{"formula": "Pt5 Sn1", "sg": "P-62m", "xc": "DFT-LDA", "volume [Å3/atom]": 15.6}
{"formula": "Zr2TiAu", "sg": "P42/mmc", "xc": "r2SCAN+SOC", "volume [Å3/atom]": 19.4}
{"formula": "La2 Pt1 Te1", "sg": "R-3m", "xc": "r2SCAN+rVV10", "volume [Å3/atom]": 30.8}
{"formula": "Ba1 Br1 I1 O4", "sg": "Aea2", "xc": "r²SCAN", "volume [Å3/atom]": 20.5}
{"formula": "Ta3NbVN5", "sg": "P3m1", "xc": "GGA-PBEsol", "volume [Å3/atom]": 10.2}
{"formula": "Al2 Ba1 O9 Sr2 Zr1", "sg": "P-3m1", "case": "-1% (0001) biaxial strain", "xc": "HSE12+SOC", "volume [Å3/atom]": 12.0}
{"formula": "2H-silver aluminium oxide", "case": "[1-100] axis strained uniaxially by +1.5%", "observed": "unstrained AgAlO2 (P63/mmc): volume 11.09 Å³/atom (diffraction)", "xc": "r²SCAN", "volume [Å3/atom]": 11.1}
{"formula": "B4 Ga1 In1 N6", "sg": "Cm", "xc": "GGA-PBEsol", "volume [Å3/atom]": 9.7}
{"formula": "Sc2HfWO", "sg": "P4/mmm", "xc": "GGA-PBEsol", "volume [Å3/atom]": 16.1}
{"formula": "In3 Rh2", "sg": "P-3m1", "case": "[0001] axis strained uniaxially by -1.6%", "xc": "PET-OMat-S (machine-learned potential)", "volume [Å3/atom]": 19.6}
{"formula": "As2 Ca2 Ge1 Pd4 Si1", "sg": "Amm2", "xc": "GGA-PBEsol", "volume [Å3/atom]": 18.0}
{"formula": "Hg2 Mg2 Sr1", "sg": "I4/mmm", "xc": "HSE", "volume [Å3/atom]": 26.9}
{"formula": "Co1 O6 Pb1 Ru1", "sg": "P312", "case": "external pressure of 8 GPa", "xc": "PET-OMat-S (machine-learned potential)", "volume [Å3/atom]": 11.2}
{"formula": "Ga1 Pt3", "sg": "Fmmm", "observed": "Ga1 Pt3 (P4/mbm): volume 14.76 Å³/atom (diffraction)", "xc": "SCAN+rVV10", "volume [Å3/atom]": 14.5}
{"formula": "Br2 Cd1 Cl2 Cs2", "sg": "I4/mmm", "xc": "WC", "volume [Å3/atom]": 35.2}
{"formula": "Al1 In3 P3 Sb1", "sg": "Pm", "case": "[100] axis strained uniaxially by +1.2%", "xc": "DFT-LDA", "volume [Å3/atom]": 25.6}
{"formula": "ordered Sc0.5Al0.5N", "sg": "R3m", "case": "-3% (11-20) biaxial strain", "xc": "CHGNet 0.3.0 (machine-learned potential)", "volume [Å3/atom]": 12.2}
{"formula": "half-Heusler TiPtGe", "xc": "r²SCAN", "volume [Å3/atom]": 17.6}
{"formula": "Al2 Mo3 Nb3", "sg": "R32", "xc": "r²SCAN", "volume [Å3/atom]": 16.2}
{"formula": "LaZnAl", "sg": "Imm2", "xc": "r²SCAN", "volume [Å3/atom]": 23.0}
{"formula": "Bi1 C2 In1 Y6", "sg": "Fm-3m", "xc": "BEEF-vdW", "volume [Å3/atom]": 23.8}
{"formula": "alpha-tungsten monoboride", "sg": "I4_1/amd", "observed": "volume 10.27 Å³/atom (diffraction)", "xc": "r²SCAN", "volume [Å3/atom]": 10.3}
{"formula": "Al1 Ga1 Mg3 S6", "sg": "R3m", "xc": "r²SCAN", "volume [Å3/atom]": 21.0}
{"formula": "O2 S1 W1", "sg": "Cmmm", "xc": "HSE", "volume [Å3/atom]": 18.1}